Calculated properties

According to r²SCANh, MgBe2Te3 [Cmc21] has an enthalpy of formation of -0.67 eV/atom.
According to r2SCAN, TiPo [P63/mmc] (spin-unpolarized) has an enthalpy of formation of -0.23 eV/atom.
According to r²SCAN+U, Fe21O23 [P1] has an enthalpy of formation of -1.47 eV/atom.
At the r²SCAN+rVV10 level, LaSbTe [P4/nmm] shows an enthalpy of formation of -1.49 eV/atom.
At the r2SCAN level, BaSc2Bi2O [P4/mmm] shows an enthalpy of formation of -1.75 eV/atom.
At the r2SCAN level, ε-NiIn [P6/mmm] shows an enthalpy of formation of -0.22 eV/atom. Measurements on NiIn (P6/mmm) find a formation enthalpy of -47.3 kJ/mol (at 298 K).
At the HSE06 level, La3Ga5O12 (lanthanum gallium garnet) [Ia-3d] shows an enthalpy of formation of -2.61 eV/atom.
At the vdW-DF-cx level, CrTeSe4 [P2/m] shows an enthalpy of formation of -0.23 eV/atom.